## α-rhodium(III) oxide
DFT (PBEsol) results
theoretical E$_{g}$: 0.62 eV
expt.: band gap 1.4 eV (I)

## alpha-germanium
RPBE results
C$_{33}$: 98.0 GPa
C$_{44}$: 53.4 GPa
C$_{66}$: 53.4 GPa
expt.: C44 66.66 GPa (single crystal, 298 K)

## Ba2CuTeO6 (C2/m)
B3LYP results
remark: it relaxed far from the starting structure; in its own antiferromagnetic order
total magnetic moment per atom: 0.00 μB per atom

## Cs$_{2}$ZnGe$_{3}$S$_{8}$ (#14)
HSE06 hybrid DFT results
remark: it relaxed far from the starting structure
V/N: 30.3 Å³/atom
expt.: volume 27.55 Å³/atom (293 K, diffraction)

## L12 FePd$_{3}$
rVV10 results
total magnetic moment per atom: 1.07 μB per atom
expt.: saturation moment per atom 1.09 μB (Cu3Au type, 0 K, ordered state)

## thallium chloride (#221)
r2SCAN meta-GGA results
V/N: 28.3 Å³/atom
expt.: volume 29.68 Å³/atom (diffraction)

## rhombohedral perovskite praseodymium aluminate
DFT (PBEsol) results
C$_{33}$: 396 GPa
C$_{44}$: 125 GPa
C$_{66}$: 106 GPa

## gray As (R-3m)
vdW-DF2 results
remark: it relaxed far from the starting structure
isotropic modulus of rigidity: 11.3 GPa
E$_{iso}$: 28.8 GPa
isotropic Poisson's ratio: 0.276
C$_{11}$: 83.4 GPa
C$_{12}$: 23.7 GPa
C$_{13}$: 17.3 GPa
expt.: Young's modulus 39 GPa, C11 130 GPa (trigonal, single crystal, 298 K), C12 19.7 GPa (α-As), C13 64.3 GPa (trigonal, single crystal, 298 K)